Computed values

YCl3 [C2/m]; rVV10; atomic volume: 29.9 A^3/atom; vs lab value: volume 31.05 Å³/atom (diffraction)
NiB [Cmcm]; revTPSS; atomic volume: 7.8 A^3/atom; vs lab value: volume 8.02 Å³/atom (diffraction)
LaB6 [Pm-3m]; LDA; atomic volume: 9.8 A^3/atom; vs lab value: volume 10.26 Å³/atom (diffraction)
orthorhombic CrAg2O4; r2SCAN+rVV10; atomic volume: 13.4 A^3/atom; vs lab value: volume 13.99 Å³/atom (diffraction)
EuGe2-type SrGe2; r2SCANh; atomic volume: 25.3 A^3/atom; vs lab value: volume 25.11 Å³/atom (diffraction)
green phase CuTm2BaO5; LDA; atomic volume: 12.5 A^3/atom; vs lab value: volume 13.28 Å³/atom (diffraction)
Rb2Zn3Se4O12 [P21/c]; BLYP; atomic volume: 20.0 A^3/atom; vs lab value: volume 17.32 Å³/atom (293 K, diffraction)
orthorhombic ZnSb [Pbca]; PBE; atomic volume: 25.2 A^3/atom; vs lab value: volume 24.41 Å³/atom (diffraction)
FeB-type LaSi; r2SCANh; atomic volume: 25.8 A^3/atom; vs lab value: volume 25.16 Å³/atom (diffraction)
Co3Lu [R-3m]; rVV10; atomic volume: 14.2 A^3/atom
RbBa2P5O15 [Pc]; PBEsol; atomic volume: 15.0 A^3/atom; vs lab value: volume 14.94 Å³/atom (173 K, diffraction)
Al6BeO10 [P21/c]; rVV10; atomic volume: 9.0 A^3/atom
Ca4GdO(BO3)3 [Cm]; HSE06+D3; atomic volume: 12.2 A^3/atom; vs lab value: volume 12.49 Å³/atom (diffraction)
CdNa2Ge2Se6 [Cc]; r²SCAN; atomic volume: 28.0 A^3/atom; vs lab value: volume 27.11 Å³/atom (296 K, diffraction)
BaSO4 [Pnma]; revPBE; atomic volume: 15.8 A^3/atom; vs lab value: volume 14.45 Å³/atom (diffraction)
CuAl2-type NiZr2; LAK; atomic volume: 19.4 A^3/atom; vs lab value: volume 18.47 Å³/atom (diffraction)
CsIO3 [R3m]; PBE; atomic volume: 22.2 A^3/atom; vs lab value: volume 20.37 Å³/atom (296 K, diffraction)
alpha′-V2NaO5; r2SCAN+rVV10; atomic volume: 11.8 A^3/atom; vs lab value: volume 12.25 Å³/atom (295 K, diffraction)
layered CoLiO2 [R-3m]; r2SCAN+D4; atomic volume: 7.9 A^3/atom; vs lab value: volume 8.06 Å³/atom (diffraction)
ScAlO3 perovskite [Pnma]; LDA; atomic volume: 9.0 A^3/atom; vs lab value: volume 9.30 Å³/atom (diffraction)
Ca4LaO10B3 [Cm]; r2SCAN+D4; atomic volume: 12.8 A^3/atom; vs lab value: volume 13.01 Å³/atom (diffraction)
beta-K2SO4; r2SCAN0; atomic volume: 15.2 A^3/atom; vs lab value: volume 15.22 Å³/atom (100 K, diffraction)
orthorhombic InLaO3; B3LYP; atomic volume: 14.5 A^3/atom; vs lab value: volume 13.97 Å³/atom (295 K, diffraction)
CeB6 [Pm-3m]; LAK; atomic volume: 10.2 A^3/atom; vs lab value: volume 10.12 Å³/atom (165 K, diffraction)
Au2Nb [P6/mmm]; vdW-DF3-opt2; atomic volume: 17.2 A^3/atom; vs lab value: volume 16.89 Å³/atom (diffraction)
cubic V4GaS8; SCAN; atomic volume: 17.5 A^3/atom; vs lab value: volume 17.34 Å³/atom (diffraction)
In2Ba2Se5 [Pbca]; HSE06+D3; atomic volume: 29.4 A^3/atom; vs lab value: volume 30.57 Å³/atom (diffraction)
Al2Be3Si6O18 beryl; vdW-DF-cx; atomic volume: 11.9 A^3/atom; vs lab value: volume 11.63 Å³/atom (diffraction)
SnZrNi2 [Fm-3m]; OFR2; atomic volume: 15.2 A^3/atom; vs lab value: volume 15.45 Å³/atom (diffraction)
Zn2CaP2 [P-3m1]; PBE; atomic volume: 19.4 A^3/atom; vs lab value: volume 19.31 Å³/atom (diffraction)
B2 NiGa [Pm-3m]; PBEsol; atomic volume: 11.9 A^3/atom; vs lab value: volume 12.09 Å³/atom (diffraction)
NaYbS2 [R-3m]; r²SCAN; atomic volume: 21.9 A^3/atom; vs lab value: volume 21.68 Å³/atom (293 K, diffraction)